With MACE-MPA-0 (machine-learned potential), we obtain for Ga2Pt4TaSc (P-6m2) an atomic volume of 17.0 Å^3/atom.
Calculations on Nb2CdO6 (C2/m) (-3.6% biaxial strain in the (001) plane) with DFT-LDA yield an atomic volume of 12.4 Å^3/atom.
Calculations on FeGe2 (I4/mcm) with DFT (PBEsol) yield an atomic volume of 13.7 Å^3/atom.
Calculations on Sr3IrO6 (Fm-3m) with MACE-MPA-0 (machine-learned potential) yield an atomic volume of 15.6 Å^3/atom.
Calculations on C2H3P (Cmc21) (at 4.5 GPa) with r²SCAN+D3(BJ) yield an atomic volume of 10.0 Å^3/atom.
Calculations on MnKOSe (P4/nmm) with PET-OMat-S (machine-learned potential) (remark: not the ground state) yield an atomic volume of 23.8 Å^3/atom.
Calculations on Sc2Ti2MoAl3 (I-4m2) with HSE06 hybrid DFT yield an atomic volume of 17.3 Å^3/atom.
Calculations on Al6NiRh3 (Amm2) (at 8 GPa) with r²SCAN+rVV10 yield an atomic volume of 12.8 Å^3/atom.
With r2SCAN meta-GGA, we obtain for NiZrGe (P4/nmm) (at 5 GPa) an atomic volume of 15.3 Å^3/atom.
With PET-OMat-S (machine-learned potential), we obtain for CrTa2CN2 (I4/mmm) an atomic volume of 10.5 Å^3/atom.
With EAM (force field), we obtain for Co4Ni5 (I4/mmm) an atomic volume of 11.0 Å^3/atom.
Calculations on InPtSi (P4/nmm) (+0.75% uniaxial strain along [110]) with MACE-MPA-0 (machine-learned potential) yield an atomic volume of 19.2 Å^3/atom.
Calculations on FeB-type MnB with DFT (PBEsol) yield an atomic volume of 8.1 Å^3/atom. As measured, MnB (Pnma) has a volume of 8.59 Å³/atom (300 K, diffraction).
Calculations on GaInCo2Ir2Hf2 (P-4m2) with DFT (PBEsol) yield an atomic volume of 15.3 Å^3/atom.
With CHGNet 0.3.0 (machine-learned potential), we obtain for Os4Sr2GeP3 (Amm2) an atomic volume of 19.4 Å^3/atom.
Calculations on Ca2LaPt2PdSn3 (Amm2) with HSE06 hybrid DFT yield an atomic volume of 22.7 Å^3/atom.